DFT results

Compound  Symmetry  Case  Method  Calculated electronic band gap [eV]  measured
rhombohedral B1 P1 (11-20) surface  R-3m, no. 166  film thickness 8.1 Å  r2SCAN+D3(BJ)-ATM  0.5  bulk B1 P1 (F-43m): band gap = 2.0 eV (298 K)
β-GaSe  P6_3/mmc, no. 194  -  PBE0@PBE  2.3  band gap = 2.0 eV